{"formula": "SrCaPbFeO6", "sg": "F-43m", "xc": "DFT-PBEsol", "mean atomic volume [A^3/atom]": 13}
{"formula": "Fe5CoS6", "sg": "P-3m1, trigonal", "case": "on the lattice of Fe5CoSe6", "xc": "DFT-PBE", "DOS near EF (about ±0.4 eV) [states/eV per atom]": 1.199, "spin polarization ratio near the Fermi energy [%]": -38.58, "maximum site-projected spin moment [μB]": 2.863}
{"formula": "AgBr", "sg": "F-43m, cubic", "experimental value": "AgBr (Fm-3m): volume = 24.07 Å³/atom (diffraction)", "xc": "PET-OMat-S (machine-learned potential)", "mean atomic volume [A^3/atom]": 31}
{"formula": "ZrWTi2O8", "sg": "Pmmm, orthorhombic", "xc": "DFT-PBEsol", "ρ_calc [g cm⁻³]": 6.139, "⟨dNN⟩ [angstrom]": 1.982, "lattice parameter along the a axis [angstrom]": 3.027, "lattice parameter b [angstrom]": 6.605, "cell length c [angstrom]": 6.747, "⟨d⟩ from the Zr site to its 6 NNs [angstrom]": 2.046}
{"formula": "Zr2Ni", "sg": "I4/mcm", "case": "at 2 GPa", "xc": "PET-OMAD-S (machine-learned potential)", "frequency of the lowest Γ-point optical mode (negative values denote imaginary frequencies) [cm⁻¹]": 101.4}
{"formula": "Ba2InGaO4F2", "sg": "I4/mmm, tetragonal", "xc": "DFT (LDA)", "CBM effective mass [m0]": 0.27}
{"formula": "CuPt-ordered Ga2PAs", "sg": "R3m", "case": "-0.75% biaxial strain in the (11-20) plane", "xc": "GFN1-xTB (tight binding)", "mean atomic volume [A^3/atom]": 23}
{"formula": "Y2Sc5GaN8", "sg": "P4/mmm", "case": "-1% biaxial strain in the (001) plane", "xc": "SevenNet-l3i5 (machine-learned potential)", "energy relative to the unstrained structure [meV/atom]": 2.865, "average in-plane stress (σxx + σyy)/2 (tensile > 0) [GPa]": -3.852}
{"formula": "Cs2CuYCl6", "sg": "Fm-3m", "xc": "rev-vdW-DF2", "theoretical E_gap [eV]": 2.3}
{"formula": "1T-PtSe2", "sg": "P-3m1, trigonal", "case": "at 1 GPa", "xc": "DFT (LDA)", "DOS near EF (about ±0.2 eV) [states/eV per atom]": 0.253}
{"formula": "Sn2GeSe6", "case": "sheet, +6% biaxial strain in its plane", "xc": "DFT (LDA)", "ionisation energy [eV]": 6.5}
{"formula": "SnO2", "sg": "P6_222, hexagonal", "experimental value": "SnO2 (P42/mnm): volume = 11.91 Å³/atom (diffraction)", "xc": "PET-OMAD-S+D3(BJ) (machine-learned potential)", "mean atomic volume [A^3/atom]": 22}